PBEsol predicts that the (110) face of zincblende AlP (space group F-43m) (5.8 Å thick film) has a computed E_g (direct) of 0.505 eV. When bulk AlP (F-43m) is measured, the smallest direct gap is 3.62 eV (experimental value from Madelung's handbook).

PET-MAD-S 1.6 (machine-learned potential) predicts that ordered Si0.875Ge0.125 (space group P-43m) has a highest Γ-point phonon frequency of the simulation cell of 499.0 1/cm and a mixing enthalpy (reference states: Ge and Si, both in space group Fd-3m) of 0.622 meV atom⁻¹.

PET-MAD-S 1.6+D3(BJ) (machine-learned potential) gives GeS2Se4Sn2 (space group Cm) an E_f of -0.4 eV/atom.

LDA gives Nb-site W in NbO4Y (space group P2/c) (site fraction 1/4) a net spin magnetic moment per cell of 1 μB and a highest spin moment of any atom of 0.667 μB.

PBEsol predicts that a neutral In-on-Ga antisite in Ag2InGaO4 (space group P2/m) (32-atom cell) has an average outward displacement of the defect's nearest neighbors of 0.140 angstrom and a maximum change in position of a host atom of 0.159 angstrom.

PBEsol gives the (010) face of Mg2O4Sn (space group Pbam) (9.8 Å thick film) an ionization potential (IP) of 6.7 eV.

PBE predicts that Ru-site Pt in AlFeNiRu (space group F-43m) (site fraction 1/8) has a density of states within about 0.4 eV of the Fermi energy of 0.767 states/eV per atom, a net spin magnetic moment per cell of 31.73 μB and a highest spin moment of any atom of 2.987 μB.

MACE-MPA-0 (machine-learned potential) gives Co3Ni5Sn4V4 (space group P-43m) a highest Γ-point phonon frequency of the simulation cell of 225.4 1/cm.

LDA predicts that a 2D sheet of NbSe2 (space group P63/mmc) (4 layers thick) has a density of states within about 0.2 eV of the Fermi energy of 0.683 states/eV per atom.

LDA predicts that ordered Sn0.5Si0.5C (space group P-6m2) has a computed band-gap energy of 0.5 eV.

LDA gives a 2D sheet of ClOV (space group Pmmn) (2 layers thick) an electron work function of 5.4 eV.

PBE gives the (11-20) face of In4NP3 (space group R3m) (4.1 Å thick film) a conduction band minimum below the vacuum level of 3.9 eV.

LDA gives CaF8Mg3 (space group Pm-3m) (remark: doubtful: it includes the strain energy of another functional's geometry) a ΔE_mix vs. Fm-3m CaF2 and Fm-3m MgF2 of 36.02 meV atom⁻¹.

PBE gives a neutral Sn-on-Ge antisite (site 3 of 9) in SnGe9 (space group R3m) (30-atom cell, Sn-rich) (remark: doubtful: it includes the strain energy of another functional's geometry) a formation energy E_f of 0.4 eV.

r²SCAN gives the (100) surface of Pb6S3SeTe2 (space group C2/m) (13.2 Å film) an ionization potential (IP) of 4.9 eV.

PBE0@PBE gives a 2D sheet of GeI3Na (space group P21/m) (1L) a conduction band minimum below the vacuum level of 2.5 eV.